According to LDA, cubic HfCu3 (Pm-3m) (remark: doubtful: it includes the strain energy of another functional's geometry) has a ΔH_f of 0.13 eV atom⁻¹.

According to r2SCAN, tetragonal VSnO4 (P-421m) (periodic 2/2 multilayer) has a maximum local spin moment of 0.889 μB.

At the r2SCAN+D3(BJ) level, trigonal ZrVTe4 (P-3m1) (periodic 2/2 multilayer) shows a net magnetization of 0.22 μB/atom.

According to MACE-MPA-0 (machine-learned potential), rhombohedral Sc4CuAuZnAl (R3m) (periodic 1/1 multilayer) has a Debye temperature from elastic constants of 325.0 K.

According to PBEsol, tetragonal SmMnGa (P4/nmm) has a lattice parameter along the a axis of 4.131 Å, a lattice constant c of 7.104 Å, a D_calc of 7.535 g/cc, an average nearest-neighbor distance of 2.691 Å and a Sm–neighbour distance averaged over the 9 closest atoms of 3.163 Å.

At the SevenNet-0 (machine-learned potential) level, tetragonal CuHg2GaS4 (I-42m) shows an atomic volume of 22.8 Å3/atom.

According to r2SCAN+rVV10, Ba2AgIrS4 (Amm2) (2 + 2 superlattice) has a ΔH_f of -1.30 eV atom⁻¹.

According to PBEsol, orthorhombic HfZrCoNi (Amm2) has an atomic volume of 15.7 Å3/atom.

According to HISS, tetragonal TiV3 (P4/nmm) (remark: doubtful: it relaxed to a cell whose proportions differ from the given one's by over 8%) has an atomic volume of 14.2 Å3/atom.

According to PBEsol, Ta2VFe (P4/mmm) has a ΔH_f of -0.14 eV atom⁻¹.

According to MACE-MPA-0 (machine-learned potential), La2FeRuAl6 (P4/mmm) (2 + 2 superlattice) has an atomic volume of 20.2 Å3/atom.

According to HSE06+D3(BJ), a sheet of NiTe (remark: doubtful: it includes the strain energy of another functional's geometry) has a ΔH_f of 0.04 eV atom⁻¹.

According to PBEsol, bcc Mo has an atomic volume of 15.3 Å3/atom. When it is measured, the volume is 15.59 Å³/atom (diffraction).

According to PBEsol, tetragonal LaIrAs (I41md) has an electronic density of states near the Fermi level (within about 0.4 eV) of 0.609 states/eV per atom.

According to SevenNet-l3i5 (machine-learned potential), orthorhombic Yb2PdPtSb2 (Pmn21) (periodic 2/2 multilayer) has a ΔH_f of -0.94 eV atom⁻¹.

At the LDA level, a 2D form of Sb2S2Te shows an EA of 5.06 eV.

According to HSE06, monoclinic Li3AgH4Se4 (P2) has a conduction-band effective mass of 0.37 m_0.

At the SevenNet-0 (machine-learned potential) level, trigonal CdZn2BiSb (P-3m1) (periodic 2/2 multilayer) shows an atomic volume of 25.9 Å3/atom.

According to AM05, tetragonal Ca2Pd4SnGeSi2 (P4mm) (periodic 1/1 multilayer) (remark: doubtful: it includes the strain energy of another functional's geometry) has a ΔH_f of -0.75 eV atom⁻¹.

At the r2SCAN+rVV10 level, Ni2Sn2Al (P-3m1) shows a ΔH_f of -0.20 eV atom⁻¹.

At the optB88-vdW level, hexagonal TaMoC2 (P-6m2) (periodic 1/1 multilayer) shows an electronic density of states near the Fermi level (within about 0.4 eV) of 0.518 states/eV per atom.

At the rev-vdW-DF2 level, Sn2SeS (P-1) (4 + 4 superlattice) shows a conduction-band effective mass of 0.22 m_0.

At the r2SCAN level, SnGeSe4 (I-4) (1 + 1 superlattice) shows a strong-absorption edge at α = 10 × 10⁴ cm⁻¹ of 2.326 eV, a reflectivity at 589 nm of 28.45 %, a refractive index at a wavelength of 589 nm of 3.282, an optical extinction coefficient at a wavelength of 589 nm of 0.115, a refractive index at a wavelength of 193 nm of 1.855 and an optical extinction coefficient at a wavelength of 193 nm of 1.845.

At the r2SCAN level, GaSb-I shows an atomic volume of 28.8 Å3/atom.